tetragonal KB₁₂Si [P4/mmm, no. 123] / SevenNet-l3i5 (machine-learned potential) / elastic constant C11 291.4 GPa / elastic constant C12 55.05 GPa / elastic constant C13 56.06 GPa / elastic constant C33 290.2 GPa / elastic constant C44 -56.36 GPa
monoclinic Ag₃CuNi₂Sn₂ [Pm, no. 6], (001) in-plane biaxial strain of +2% / PBEsol / density of states within about 0.4 eV of the Fermi level 0.433 states/eV per atom / energy relative to the unstrained cell 5.258 meV/atom / mean in-plane stress, positive in tension 2.574 GPa
ScIn2AlN4 [Cm] / SevenNet-l3i5 (machine-learned potential) / bulk modulus 139 GPa
hexagonal WReS₄ [P6̄m2, no. 187] / PBE / density of states within about 0.2 eV of the Fermi level 0.614 states/eV per atom / spin polarisation near the Fermi level 5.56 % / largest spin moment on one atom 0.132 μB
Cu₂MoS₄, free-standing 2D crystal / LDA / electron affinity 4.7 eV
hexagonal YCl₃ [P6₃/m, no. 176], at a pressure of 3 GPa / r2SCAN / volume 22 Å³ per atom; vs measured: YCl3 (C2/m) at ambient pressure: volume = 31.05 Å³/atom (diffraction)
tetragonal NbN [I4₁md, no. 109] / PBEsol (remark: doubtful: the gap is so narrow that the bands may be inverted) / electron effective mass 0.47 electron masses
Nb₂CO₂, free-standing 2D crystal, -1% equibiaxial in-plane strain / PBEsol / mean distance to the nearest neighbour 2.094 Å / height between the outermost atoms 4.661 Å / shortest distance from Nb to its first shell of neighbours 2.074 Å / longest distance from Nb to its first shell of neighbours 2.173 Å
tetragonal MgSnTe₂ [P4/mmm, no. 123] / PBE / density 5.507 g/cm³ / mean distance to the nearest neighbour 3.104 Å / lattice constant a 4.398 Å / lattice constant c 6.209 Å / mean distance from the Te site to its 6 nearest neighbours 3.108 Å
orthorhombic ordered Hf₀.₇₅Ti₀.₂₅Ge [Cmmm, no. 65] / MACE-MPA-0 (machine-learned potential) / lowest optical phonon at the zone centre (negative if imaginary) 67.48 cm⁻¹
trigonal Ge₂SbGaTe₅ [P3m1, no. 156], (0001) in-plane biaxial strain of +2.4% / r2SCAN (remark: doubtful) / density of states within about 0.2 eV of the Fermi level 0.162 states/eV per atom
orthorhombic ordered HgS₀.₈Se₀.₂ [Imm2, no. 44] / PBEsol / volume 26 Å³ per atom
cubic Sr₂CaMoO₆ [Fm3̄m, no. 225], at a pressure of 4.5 GPa / PBE / electron effective mass 0.86 electron masses
hexagonal MnMoN₂ [P6̄m2, no. 187], at a pressure of 3 GPa / rVV10 / density of states within about 0.4 eV of the Fermi level 0.490 states/eV per atom / largest spin moment on one atom 2.095 μB
tetragonal B₃AsSb₂ [I4̄m2, no. 119] / PBEsol (remark: without LO-TO splitting) / highest zone-center phonon 658 cm⁻¹
Na2Be2AsSb [P-6m2] / SCAN / hole mass (harmonic mean over directions) 0.308 m_e